Calculated properties

Ge$_{2}$Na$_{2}$S$_{6}$Zn (Cc) | vdW-DF-cx | cell volume per atom 23 A^3/atom [observed: volume = 22.68 Å³/atom (293 K, diffraction)]
antimony trifluoride (Ama2) | vdW-DF2 | cell volume per atom 17 A^3/atom [observed: volume = 16.76 Å³/atom (diffraction)]
zinc diarsenide (P2$_{1}$/c) | SCAN | cell volume per atom 23 A^3/atom [observed: volume = 23.29 Å³/atom (diffraction)]
magnesium bromide (P$\bar{3}$m1) | rev-vdW-DF2 | cell volume per atom 27 A^3/atom
LaRh (Cmcm) | revPBE+D3 | cell volume per atom 22 A^3/atom
RhTi (P4/mmm) | optB86b-vdW | cell volume per atom 15 A^3/atom [observed: volume = 14.60 Å³/atom (diffraction)]
Heusler GaNi$_{2}$V | vdW-DF-cx | cell volume per atom 12 A^3/atom [observed: volume = 12.23 Å³/atom (diffraction)]
Ru2TiGe (Fm-3m) | r2SCAN+rVV10 | cell volume per atom 14 A^3/atom
rubidium hexafluorozirconate (P$\bar{3}$m1) | optB88-vdW | cell volume per atom 17 A^3/atom [observed: volume = 17.60 Å³/atom (diffraction)]
α-cadmium arsenide (I4$_{1}$/acd) | vdW-DF3-opt2 | cell volume per atom 26 A^3/atom [observed: volume = 25.36 Å³/atom (100 K, diffraction)]
FeAl2O4 (Fd-3m) | rVV10 | cell volume per atom 10 A^3/atom [observed: volume = 9.69 Å³/atom (diffraction)]
BaMn$_{2}$Sb$_{2}$ (I4/mmm) | rVV10 | cell volume per atom 27 A^3/atom
BrCuSe$_{3}$ (Pmna) | HSE06+D3 | cell volume per atom 23 A^3/atom [observed: volume = 24.80 Å³/atom (diffraction)]
monoclinic chromium(III) chloride | SCAN | cell volume per atom 23 A^3/atom [observed: CrCl3 (P3212): volume = 22.60 Å³/atom (diffraction)]
inverse spinel nickel ferrite (Imma) | B3LYP | cell volume per atom 11 A^3/atom
EuB6 (Pm-3m) | RPBE | cell volume per atom 10 A^3/atom [observed: volume = 10.51 Å³/atom (diffraction)]
tenorite (cupric oxide) | vdW-DF3-opt2 | cell volume per atom 11 A^3/atom [observed: volume = 10.13 Å³/atom (diffraction)]
Cr2(SO4)3 (R-3) | optB86b-vdW | cell volume per atom 12 A^3/atom [observed: volume = 12.30 Å³/atom (diffraction)]
α-ThSi2-type lanthanum disilicide | revTPSS | cell volume per atom 21 A^3/atom
indium antimonide | RPBE | cell volume per atom 38 A^3/atom [observed: volume = 33.85 Å³/atom (diffraction)]
bismuth copper oxyselenide (P4/nmm) | r2SCAN0 | cell volume per atom 17 A^3/atom
Cs$_{2}$Hg$_{3}$S$_{4}$ (Ibam) | r2SCAN+rVV10 | cell volume per atom 29 A^3/atom [observed: volume = 29.19 Å³/atom (293 K, diffraction)]
CrB (Cmcm) | PBE | cell volume per atom 8 A^3/atom [observed: volume = 8.55 Å³/atom (diffraction)]
EuGeK$_{2}$Se$_{5}$ (P2$_{1}$/c) | B3LYP | cell volume per atom 32 A^3/atom [observed: volume = 29.22 Å³/atom (167 K, diffraction)]